compound; space group; case; theory; result; measured
orthorhombic Ru2AuAl3; Cmmm; -; DFT-r2SCAN; "mass density 9.57 g/cm³; energy above the lowest-energy combination of other phases -15 meV per atom; cohesive energy (E_coh) 5.17 eV atom⁻¹; density of states at the Fermi level 0.17 per eV per atom"; -
silicon with an initial As concentration of 5×10²⁰ cm⁻³ in the top 40 nm and 1×10¹⁸ cm⁻³ background B, after 0.003 s of diffusion at 1250 °C and 5 times the interstitial level; -; -; VASP (LDA); "sheet resistance Rs 133 Ω/sq; electrically active surface concentration 27.9 10¹⁹ cm⁻³"; -
orthorhombic CsBaRh4Ge4 (010) surface; Cmmm; terminated at a different atomic plane; DFT-r2SCAN; γ_surf 0.7 J/m2; -
tetragonal Pt2IrGa; P4/nmm; -; DFT-r2SCAN; cell volume per atom 15 Å³ per atom; -
tetragonal Ag3NbS4; I-42m; -; DFT-r2SCAN; E_form -0.5 eV atom⁻¹; -
rhombohedral LiLa2FeO6; R-3; -; r²SCAN+U; E_form -2.8 eV atom⁻¹; -
tetragonal CeAl4C4; I4/m; -; DFT-r2SCAN; magnetic moment per atom 0.0 μB/atom; -
trigonal ScTi10As12; P3m1; compare: mixture; BEEF-vdW; "BEEF-vdW formation energy -0.821 eV atom⁻¹; BEEF-vdW ensemble standard deviation of the formation energy 0.162 eV atom⁻¹; spread of ΔE = E − E(competing-phase mixture) 11 meV per atom; ensemble fraction with E < E(competing-phase mixture) 0.0 %"; -
cubic Ti2RuPd (111) surface; Fm-3m; -; r²SCAN+rVV10; γ_surf 2.3 J/m2; -
BaCu5Se4; I-4; element: Cu, temperature: 600, vacancies: 0; PET-MAD corrected by r²SCAN, by classical dynamics; "log Cu tracer diffusivity (or upper bound) in the defect-free crystal at 600 K -5.71 log₁₀ of cm²/s; activation energy for Cu diffusion in the perfect crystal from MD with a DFT-corrected potential 0.32 eV"; -
monoclinic HgCdO2; C2/m; -; DFT-HSE06; calculated bandgap energy 2.0 eV; -
cubic Cs2Ge2O3; I213; -; DFT-r2SCAN; E_form -1.6 eV atom⁻¹; -
tetragonal BaMgPd (001) surface; P4/nmm; -; DFT-r2SCAN; vacuum work function 2.1 eV; -
thallium-doped SnO with a dopant concentration of 10^17.5 cm⁻³, grown at 400 °C and anion share 1; -; -; HSE (33% exact exchange) with charged-cell correction; acceptor ionization energy 0.0606 eV; -
antifluorite K2O; Fm-3m; -; DFT-r2SCAN; E_form -1.2 eV atom⁻¹; formation enthalpy = -363 kJ/mol, or -1.25 eV/atom (cubic)
homoepitaxial growth of Pd on Pd(100) at 400 K with a flux of 0.3 ML s⁻¹; -; -; VASP (PBE); "diffusion barrier on the terrace 0.737 eV; step-down diffusion barrier 0.901 eV; log₁₀ of the island number density in cm⁻² 12.85; uncovered seed fraction at 1 ML 30.4 %; share of atoms swapped into the seed layer 0.0 %"; -
SmNiBi2; P21/m; -; DFT-r2SCAN; "mass density 10.50 g/cm³; energy above the lowest-energy combination of other phases 38 meV per atom; density of states at the Fermi level 0.62 per eV per atom"; -
orthorhombic KBrCl2; Pnma; -; r²SCAN+rVV10; cell volume per atom 28 Å³ per atom; -
rhombohedral NaSbF6; R-3; -; DFT-r2SCAN; cell volume per atom 15 Å³ per atom; NaSbF6 (Fm-3m): volume = 17.13 Å³/atom (diffraction)
TaC/2.75 nm HfO2/0.5 nm SiO2 (O plane: 3 N, contact plane: 1 Mo + 3 Ru); -; -; VASP (PBE); "gate-source threshold voltage 0.536 V; log₁₀ Jg -8.52 A/cm²; 2D carrier density in the channel 2.27 10¹²/cm²; effective metal work function 4.74 eV"; -
U2CoSb4; P-4m2; -; DFT-r2SCAN; magnetic moment per atom 0.0 μB/atom; UCo0.5Sb2 (alloy, P4/nmm): saturation moment per atom = 0.3171 μB (1.9 K, spontaneous magnetization along the easy axis)
Zr2Ir; I4/mcm; (310) surface; DFT-PBE; γ_surf 1.8 J/m2; -
tetragonal CsIrGe (001) surface; P4/nmm; -; DFT-PBE; γ_surf 0.0 J/m2; -
tetragonal LaFeCoP2; I-4m2; -; DFT-r2SCAN; cell volume per atom 16 Å³ per atom; -